Computed values

2H-AlN | PBE+D3 | V/N 10.6 Å³ per atom; vs measured: volume = 10.43 Å³/atom (diffraction)
B2 SrCd | PBE+SOC | V/N 32.8 Å³ per atom; vs measured: volume = 32.07 Å³/atom (diffraction)
β-brass (CuZn) | revPBE | V/N 13.4 Å³ per atom; vs measured: volume = 12.77 Å³/atom (diffraction)
LaCo2B2 (#139) | PBEsol | V/N 12.8 Å³ per atom
SrSnTe2 (#123) | PBEsol | V/N 33.9 Å³ per atom
Li8ICl7 (#225) | r²SCAN | V/N 17.9 Å³ per atom
YAuGe (#186) | PBE | V/N 21.2 Å³ per atom; vs measured: volume = 20.52 Å³/atom (diffraction)
γ-VH2 (#225), -1.5% biaxial strain in the (001) plane | vdW-DF-cx | V/N 6.0 Å³ per atom; vs measured: unstrained VH2 (Fm-3m): volume = 6.49 Å³/atom (diffraction)
Ca2TeS (#123) | PET-OMAD-S (machine-learned potential) | V/N 27.0 Å³ per atom
KCuP (#194) | PBEsol+D3 | V/N 21.8 Å³ per atom
CaCu2Sb2 (#164) | PBEsol | V/N 22.2 Å³ per atom
Ca2ZnAs2 (I4/mmm) | PBEsol+D3 | V/N 26.3 Å³ per atom